Calculations on Mn2SWO7 in P21 with PBE+U yield a net spin moment of 0.00 Bohr magnetons per atom.
With PET-MAD-S 1.6+D3(BJ) (machine-learned potential), we obtain for monoclinic In6P4SbAs in C2 (under +5.4% shear between [100] and [010]) an E(ε) − E(0) of 8.858 meV atom⁻¹ and a shear stress σs of 2.010 GPa.
With rev-vdW-DF2, we obtain for orthorhombic TiNbS4 in Cmmm a DOS at the Fermi level of 0.492 states/eV per atom.
Calculations on rhombohedral LiSbO3 in R-3 (in the unit cell of LiBiO3) with r²SCAN yield a mean NN distance of 2.046 angstrom and a Sb-site bond length averaged over the 6 nearest neighbours of 2.034 angstrom.
Calculations on LiInO2 in I41/amd (+2.4% biaxial strain in the (100) plane) with GGA-PBEsol (remark: without LO-TO splitting) yield a highest Γ-point phonon frequency of 593 cm^-1.
In the lab, WSe2 (P63/mmc) shows a highest zone-centre phonon of 310 cm⁻¹ (resonant Raman scattering). With DFT-LDA, we obtain for 2H-WSe2 (remark: without LO-TO splitting) a highest Γ-point phonon frequency of 306 cm^-1.
Calculations on rhombohedral Li2Si in R-3m (-1% uniaxial deformation along [0001]) with MACE-MPA-0 (machine-learned potential) yield an E(ε) − E(0) of 0.557 meV atom⁻¹ and a uniaxial stress (tension positive) of -1.052 GPa.
Calculations on monoclinic Na6BiSbO8 in P2 ((100) plane strained biaxially by -1.5%) with GGA-PBEsol yield an E(ε) − E(0) of 2.800 meV atom⁻¹ and a mean biaxial stress (tension positive) of -2.164 GPa.
With PBE0@PBE, we obtain for monoclinic InGa2AlO6 in Cm ((100) plane strained biaxially by +0.5%) a computed band gap of 4.49 eV.
With EAM (force field), we obtain for rhombohedral Pd2Ni3 in R-3m a minimum optical phonon frequency ω_min at the Γ point (imaginary modes negative) of 57.21 cm^-1.
Calculations on CuPt-ordered In0.5Ga0.5As in R3m ((0001) plane strained biaxially by +3%) with GGA-PBEsol yield an ε⊥ (normal to the (0001) plane) of -1.594 %.
Calculations on La2AgGa in P4/mmm (at 6 GPa) with PW91 yield a density of states within about 0.2 eV of the Fermi energy of 0.857 states/eV per atom.
With GGA-PBE, we obtain for monoclinic PtPdCo2Ge4 in Pm a mean atomic volume of 15.0 Å^3/atom.
Calculations on tetragonal Ti2Nb2Co5Ni in P4/mmm (+1.5% uniaxial deformation along [110]) with DFT-LDA yield a net spin moment of 0.19 Bohr magnetons per atom.
With GGA-PBEsol, we obtain for tetragonal ZrOS ((110) plane strained biaxially by -1.2%) a computed band gap of 0.54 eV.
With rev-vdW-DF2, we obtain for hexagonal BeCu2SiC2 in P-6m2 a density of 4.915 g/cm³, a mean NN distance of 1.965 angstrom, a unit-cell parameter a of 3.112 angstrom, a cell parameter along the c axis of 7.583 angstrom and a Cu-site bond length averaged over the 6 nearest neighbours of 2.303 angstrom.
Calculations on Pb2ZrTiO6 in P4mm (+2.4% biaxial strain in the (001) plane) with GGA-PBEsol (remark: without LO-TO splitting) yield a highest Γ-point phonon frequency of 789 cm^-1.
When TiH2 (Fm-3m) is measured, the volume is 7.25 Å³/atom (diffraction). Calculations on delta-TiH2 with rev-vdW-DF2 yield a mean atomic volume of 7.1 Å^3/atom.
Calculations on tetragonal NiAl2 in I4/mmm ((001) plane strained biaxially by -0.5%) with GGA-PBEsol yield a mean atomic volume of 13.1 Å^3/atom.
Calculations on rhombohedral PtCoOSe in R3m ((10-10) plane strained biaxially by -2.4%) with GGA-PBE (remark: doubtful) yield an E(ε) − E(0) of 15.81 meV atom⁻¹.
Calculations on akimotoite (MgSiO3) ((0001) plane strained biaxially by +3%) with GGA-PBEsol yield an ε⊥ (normal to the (0001) plane) of -1.295 %.
Calculations on monoclinic TaVO5 in P21/m (-1% uniaxial deformation along [100]) with HSEsol (remark: doubtful: the cell's symmetry or starting geometry may have kept it from a lower structure) yield a computed lowest direct band-gap energy E_dir of 3.089 eV.
With PET-OMAD-S (machine-learned potential), we obtain for trigonal ordered Mg0.25Zn0.75O in P3m1 ((0001) plane strained biaxially by +2%) an E(ε) − E(0) of 5.930 meV atom⁻¹ and a mean biaxial stress (tension positive) of 3.875 GPa.
Calculations on wolframite-type NiWO4 with HSE yield a net spin moment of 0.33 Bohr magnetons per atom.